GdS (Fm-3m): calculated and measured properties

### Cohesive energy
| source | value | notes |
|---|---|---|
| DFT (PBE) | 5.47 eV/atom | calculated |
| r2SCAN+rVV10 | 6 eV/atom | calculated |
| DFT (r2SCAN) | 5.76 eV/atom | calculated |
| measured | 266 kcal/mol, or 5.77 eV per atom | mass spectrometry |

### Formation energy
| source | value | notes |
|---|---|---|
| r2SCAN+rVV10 | -2.317 eV/atom | calculated |
| DFT (r2SCAN) | -2.271 eV/atom | calculated |
| DFT (PBE) | -2.1 eV/atom | calculated |
| measured | -440 kJ/mol, or -2.28 eV/atom | formation enthalpy, 298 K, solution calorimetry |

### Density
| source | value | notes |
|---|---|---|
| DFT (r2SCAN) | 7.2 g/cm³ | calculated |
| r2SCAN+rVV10 | 7.29 g/cm³ | calculated |
| DFT (PBE) | 7.13 g/cm³ | calculated |
| DFT (PBEsol) | 7.472 g/cm³ | calculated |
| measured | 7.26 g/cm³ | cubic |

### Bulk modulus
| source | value | notes |
|---|---|---|
| DFT (r2SCAN) | 94 GPa | calculated |
| measured | 120 GPa | - |

### Debye temperature
| source | value | notes |
|---|---|---|
| DFT (r2SCAN) | 306 K | calculated |
| measured | 325 K | NaCl structure, from elastic constants, from measured elastic constants |

### Lattice constant a
| source | value | notes |
|---|---|---|
| DFT (PBEsol) | 5.521 Å | calculated |
| measured | 5.56 Å | - |
| measured | 5.566 Å | cubic |
| measured | 5.563 Å | - |